crystal & symmetry & case & theory & remark & result & experiment \\
\hline
B$_2$NP & R3m & (11-20) slab, 5.8 Å film & HSE06 & - & calculated electronic band gap 2.08 eV & - \\
Sr$_2$PdO$_3$ & - & (001)-oriented slab, about 13 Å thick, with Ba for the outermost Sr & HSE06@PBE & - & ionisation energy 3.36 eV & - \\
TiNbGe$_4$ & Amm2 & (010) slab, 3.7 Å film & r2SCAN & - & E$_{vac}$ − E$_F$ 4.64 eV & - \\
HfZrCSe & R3m & P-on-Se substitution, under -2.4% of biaxial strain in the (0001) plane, 25% P & PBEsol & - & length of lattice vector a 3.352 angstrom; c-axis length 18.78 angstrom; mean dopant-site bond length (CN = 6) 2.700 angstrom; relative variation of the volume per atom -1.324 % & - \\
dhcp Co & P6$_3$/mmc & (0001) slab, 6.0 Å film & PBEsol & - & E$_{vac}$ − E$_F$ 5.13 eV & Co (hcp, P63/mmc): work function 5.1 eV ((0001) face, 300 K, photoemission) \\
zinc-blende CdS & - & (110) slab, 18.7 Å film & RPBE & - & ionisation energy 5.91 eV & CdS (phase not stated): ionisation energy 6.7 eV (single crystal, (110) face, 1x1 surface) \\
RuNiSi$_2$ & P2$_1$ & (001) slab, 4.6 Å film & PW91 & - & E$_{vac}$ − E$_F$ 4.48 eV & - \\
ZrHfO$_4$ & I-4m2 & (100) slab, 6.0 Å film & HSE06@PBE & - & EA 2.12 eV & - \\
Sn2SSe & Amm2 & sheet, 4 layers & LDA & doubtful & ionisation energy 4.21 eV & - \\
AuTlSe$_2$ & I-4m2 & - & LDA & doubtful: it includes the strain energy of another functional's geometry & formation energy per atom 0.07 eV/atom & - \\
NbWSe$_4$ & Cm & two-dimensional structure, 2 layers & optB88-vdW & - & near-Fermi-level density of states (DOS, window half-width ≈ 0.2 eV) 0.562 states/eV per atom & - \\
KLiZnS2 & I-4m2 & (100) surface, 3.9 Å film & PBE0@PBE & - & calculated lowest direct bandgap 4.417 eV & - \\